Task: estimate the r²SCAN result for AgBeNaSe4Si [C2].
Answer: heat of formation -0.68 eV/atom

Task: estimate the r²SCAN result for Al4As3In3P4 [R3m].
Answer: calculated bandgap 1.02 eV

Q: What does PBEsol give for CoPtTi4 [P4/mmm]?
A: The magnetic moment is 0.07 μ_B/atom.

Task: estimate the LDA result for K2Ga2As3 [P21/c] (+0.75% uniaxial strain along [100]).
Answer: calculated minimum vertical band gap 0.850 eV

Task: estimate the PET-MAD-S 1.6 (machine-learned potential) result for CdF6LiRb2 [Fm-3m] (-0.5% (001) biaxial strain).
Answer: V/N 14.7 Å3/atom

Task: estimate the PBEsol result for Hf5Ru [P4/mmm].
Answer: heat of formation -0.20 eV/atom

Q: What does TASK give for CuAl2S3I [Cm]?
A: The harmonic average of the effective mass of holes over crystal directions is 1.972 m_0.

Q: What does r2SCAN+D3(BJ) give for C5H4Br2OS2 [C2/c] (at p = 2 GPa)?
A: The lattice constant a is 14.44 Å, the cell parameter along the b axis is 7.714 Å, the unit-cell edge length c is 6.915 Å, the calculated density is 2.719 g/cm^3, the average distance from each atom to its closest neighbor is 1.362 Å and the minimum first-shell coordination distance d_min of S is 1.731 Å.
When C5H4Br2OS2 (C2/c) is measured, a = 14.903, b = 7.88, c = 7.401 Å (single crystal, 100 K, single-crystal diffraction, on the paper's own axes).

Q: What does HISS give for TiNb2Al [P42/mmc] (on the lattice of TiNb2Sn)?
A: The calculated bandgap is 0.00 eV.

Q: What does mBEEF give for Cu3LaO4 [Pm-3n] (at p = 8 GPa)?
A: The near-Fermi-level density of states (DOS, window half-width ≈ 0.4 eV) is 0.393 states/eV per atom.

Task: estimate the DD-r2SCANH result for CH6N4O4 [P21/c].
Answer: calculated minimum vertical band gap 5.513 eV

Task: estimate the LDA result for Fe2Rh3Ge [P-3m1] (on the lattice of Fe2Co3Ge).
Answer: near-Fermi-level density of states (DOS, window half-width ≈ 0.4 eV) 1.108 states/eV per atom, DOS spin polarization near E_F -18.17 % and largest on-site spin moment 2.310 μB

Task: estimate the LDA result for MnFe5Ga4 [P4/mmm].
Answer: near-Fermi-level density of states (DOS, window half-width ≈ 0.2 eV) 1.163 states/eV per atom, DOS spin polarization near E_F -12.03 %, largest on-site spin moment 1.695 μB, spin-orbit-induced magnetic anisotropy energy (positive for an easy axis) -0.008 meV per atom, uniaxial magnetocrystalline anisotropy constant K_u (positive for easy axis) -0.123 MJ/m³ and M_orb for the most magnetic atomic species 0.010 μB

Q: What does LDA give for IrNi4 [I4/mmm]?
A: The magnetic moment is 0.28 μ_B/atom.

Task: estimate the HSE06 result for Ag2As2S7 [C2/m] (constrained to the Ag2P2S7 lattice).
Answer: calculated bandgap 0.00 eV

Task: estimate the r²SCAN result for O3SSi2 [C2] (C2 ordering, 38% unlike pairs).
Answer: heat of formation -2.44 eV/atom

Task: estimate the LDA result for Pd5V [Cmmm] (-1.6% (100) biaxial strain).
Answer: magnetic moment 0.12 μ_B/atom

Task: estimate the PBEsol result for CdHg2MgTe4 [P4mm].
Answer: heat of formation -0.29 eV/atom

Q: What does MS2 give for AuSeTl [Cmcm] (remark: doubtful: it includes the strain energy of another functional's geometry)?
A: The heat of formation is -0.10 eV/atom.

Task: estimate the PBEsol result for AgMg3Y4 [P4/mmm].
Answer: near-Fermi-level density of states (DOS, window half-width ≈ 0.2 eV) 1.052 states/eV per atom

Q: What does r²SCAN give for InGa4As3Bi2 [R3m]?
A: The calculated density is 6.258 g/cm^3, the average distance from each atom to its closest neighbor is 2.559 Å, the lattice constant a is 4.265 Å, the unit-cell edge length c is 52.38 Å and the mean bond length between the Bi site and its 4 nearest neighbours is 2.687 Å.

Task: estimate the PBEsol result for Ca3PdPt2Sr [R-3m] (R-3m ordering, 25% unlike pairs).
Answer: near-Fermi-level density of states (DOS, window half-width ≈ 0.4 eV) 0.323 states/eV per atom and ΔE relative to the R3m ordered structure (50% unlike pairs) 16.88 meV per atom

Task: estimate the HSE06 result for AlAs8Ga3In4 [P-4m2] (-3% [110] uniaxial strain).
Answer: lattice constant a 4.117 Å, unit-cell edge length c 23.89 Å, calculated density 5.315 g/cm^3, average distance from each atom to its closest neighbor 2.510 Å, minimum first-shell coordination distance d_min of In 2.612 Å and longest In bond length in the first coordination shell 2.614 Å

Task: estimate the SevenNet-0 (machine-learned potential) result for Bi2Hf6Zn [P-62m].
Answer: min. optical phonon freq. at Γ (imag. as negative) 45.20 cm⁻¹

Q: What does GAM give for Cl6In2KTi [R3] (-3% [1-100] uniaxial strain)?
A: The magnetic moment is 0.10 μ_B/atom.

Q: What does r²SCAN give for Hf2Se [P63/mmc]?
A: The elastic constant C33 is 272.5 GPa, the elastic constant C44 is 97.83 GPa, the Hill-averaged Poisson ratio is 0.251, the isotropic aggregate V_P is 4.394 km s⁻¹, the transverse sound velocity v_t of the polycrystalline aggregate is 2.534 km s⁻¹ and the elastic Debye temperature θ_D is 304.2 K.

Q: What does GW (G0W0@r2SCAN) give for Sr2CuO2I [R-3m] (-2.4% biaxial strain in the (0001) plane, other dimensions held)?
A: The calculated bandgap is 3.80 eV.

Task: estimate the PET-MAD-S 1.6 (machine-learned potential) result for AuNb5 [C2/m].
Answer: V/N 18.0 Å3/atom

Task: estimate the r²SCAN result for CFe2 [I4/mcm].
Answer: calculated bandgap 0.00 eV

Task: estimate the r²SCAN result for Ba2O2PbS2 [P2_1/m] (constrained to the Ba2GeO2S2 lattice).
Answer: calculated bandgap 1.29 eV

Task: estimate the PBEsol result for AgCu2Se4Ti [I-42m] (constrained to the AgCu2SnSe4 lattice).
Answer: near-Fermi-level density of states (DOS, window half-width ≈ 0.2 eV) 0.808 states/eV per atom

Task: estimate the LDA result for Ag3AsS4 [Pmn21] (+2% biaxial strain in the (100) plane).
Answer: calculated minimum vertical band gap 0.349 eV